DFT results

We ran GGA-PBEsol on a Cl_{O} center (site 2 of 2) in tetragonal ordered Hf0.5Zr0.5GeO4 (space group I-4) (1 in 16) and found that its lattice constant a is 4.980 Å, its lattice constant c is 10.63 Å, its mean distance from the doped site to its nearest neighbour is 2.343 Å and its change in volume per atom is 6.124 %.

When monoclinic ZrO2 (010) (5.2 Å film) is calculated with LDA, the electron affinity is 1.96 eV. When ZrO2 (phase not stated) is measured, the electron affinity is 2.4 eV.

When rhombohedral CdInAlO4 (11-20) (space group R3m) (6.7 Å film) is calculated with GGA-PBEsol, the ionization potential is 6.01 eV.

We ran GGA-PBE on rhombohedral HfNbC2 (11-20) (space group R-3m) (8.0 Å film) and found that its mean distance to the nearest neighbour is 2.174 Å, its distance between the film's outermost nuclei is 6.371 Å and its shortest distance between two atoms is 2.083 Å.

When cubic LiAg2Ge (110) (space group Fm-3m) (6.8 Å film) is calculated with GGA-PBE, the density of states within about 0.2 eV of the Fermi level is 0.352 states/eV per atom.

We ran PW91 on trigonal GaAlNAs (11-20) (space group P3m1) (7.2 Å film) and found that its calculated smallest direct gap is 0.547 eV.

When monoclinic Sc2AlIn2GaN6 (space group C2) is calculated with GGA-PBE (remark: doubtful), the mean electron mass is 0.64 electron masses.

We ran PET-MAD-S 1.6+D3(BJ) (machine-learned potential) on monoclinic NaCuO2 (space group C2/m) and found that its volume is 11.1 Å³ per atom. Experimentally, it has a volume of 11.45 Å³/atom (diffraction).

We ran r²SCAN on monoclinic LiNbO3 (001) (space group C2/c) (19.6 Å film) and found that its surface energy is 2.31 J/m².

We ran optB88-vdW on monoclinic ordered BiScS1.5Te1.5 (space group Cm) and found that its bulk modulus is 34 GPa.

When a neutral H interstitial in ZrHfS2Se2 (space group P-3m1) (24-atom cell) is calculated with r2SCAN0 (remark: doubtful), the net spin moment of the cell is 0.500 μB and the largest spin moment on one atom is 0.065 μB.

When the (100) surface of LaCuOS (space group P4/nmm) (8.0 Å film) is calculated with MACE-MPA-0+D3(BJ) (machine-learned potential), the surface energy is 1.09 J/m².

We ran LDA on trigonal ordered Mg0.5Zn0.5Se (11-20) (space group P3m1) (8.2 Å film) and found that its ionization potential is 6.24 eV.

When cubic LuN (001) (space group Fm-3m) (4.7 Å film) is calculated with LDA (remark: doubtful: it includes the strain energy of another functional's geometry), the surface energy is 1.45 J/m².

When wurtzite ZnTe (11-20) (4.4 Å film) is calculated with HSE06@PBE, the calculated band gap is 3.46 eV. Experimentally, ZnTe (P63mc) has an optical gap of 3.13 eV (nanostructure, 1.5 nm, (11-20) face, UV-Vis absorption).

We ran LDA on rhombohedral Zr3WTiC5 (space group R3m) and found that its density of states within about 0.4 eV of the Fermi level is 0.255 states/eV per atom.

When orthorhombic ordered Sr0.5Ca1.5AsH (space group Fmmm) is calculated with MACE-MPA-0 (machine-learned potential), the shear modulus (Hill average) is 28.85 GPa, the Young's modulus (Hill average) is 72.08 GPa, the highest zone-centre vibration of the computed cell is 1060 cm⁻¹ and the energy of mixing from Sr2AsH and Ca2AsH in the P4/mmm structure is 17.15 meV/atom.

We ran GGA-PBE on rock-salt AgCl (001) (14.0 Å film) and found that its ionization potential is 5.52 eV. As measured, AgCl (Fm-3m) has an ionisation energy of 7.55 eV (UPS).

When matlockite-type LaOCl (100) (4.1 Å film) is calculated with HSE06@PBE, the electron affinity is 1.13 eV.

When monoclinic Sc5InN6 (010) (space group C2/m) (4.8 Å film) is calculated with PET-OMat-S (machine-learned potential), the surface energy is 2.91 J/m².

When the (001) surface of TiGeSi (space group C2/c) (6.5 Å film) is calculated with LDA, the density of states within about 0.2 eV of the Fermi level is 0.961 states/eV per atom.

We ran PBE+D3 on the (100) surface of alpha-Bi2O3 (space group P21/c) (10.8 Å film) (remark: doubtful: it includes the strain energy of another functional's geometry) and found that its surface energy is 0.70 J/m².

When trigonal ordered In0.5Ga0.5Sb (11-20) (space group P3m1) (8.9 Å film) is calculated with GGA-PBEsol, the mean distance to the nearest neighbour is 2.682 Å, the distance between the film's outermost nuclei is 7.545 Å and the shortest distance between two atoms is 2.616 Å.

When hexagonal Ca3Hg3AsP2 (space group P-6) is calculated with PET-OMAD-S (machine-learned potential), the highest zone-centre vibration of the computed cell is 199.1 cm⁻¹.

We ran GGA-PBEsol on N substituting for C (site 3 of 6) in TiSiC2 (space group P3m1) (16.7% N) (remark: doubtful) and found that its net spin moment of the cell is 0.205 μB and its largest spin moment on one atom is 0.102 μB.

When tetragonal Fe3Co2Ni3 (space group P-4m2) is calculated with LDA (remark: doubtful: it includes the strain energy of another functional's geometry), the energy of formation is 0.00 eV per atom.

When Bi substituting for W (next to 6 Te) in WSeTe (space group P-6m2) (under -0.5% of biaxial strain in the (0001) plane, 1 in 8) is calculated with PET-MAD-S 1.6 (machine-learned potential) (remark: doubtful: it includes the strain energy of another functional's geometry), the substitution energy is 3.15 eV.

When tetragonal PtNi3Al4 (110) (space group P4/mmm) (4.1 Å film) is calculated with GGA-PBEsol, the mean distance to the nearest neighbour is 2.452 Å, the distance between the film's outermost nuclei is 2.198 Å and the shortest distance between two atoms is 2.430 Å.

We ran rev-vdW-DF2 on NbW3S8 (space group Cm) and found that its volume is 18.0 Å³ per atom.

We ran PBE+D3(BJ) on trigonal ordered MgI1.75Br0.25 (space group P3m1) and found that its static permittivity is 7.3.

We ran GGA-PBEsol on Na4GeO3 (space group Cc) and found that its energy of formation is -1.48 eV per atom.

We ran GGA-PBE on orthorhombic AgCuAl (010) (space group Imm2) (4.8 Å film) and found that its density of states within about 0.2 eV of the Fermi level is 0.350 states/eV per atom.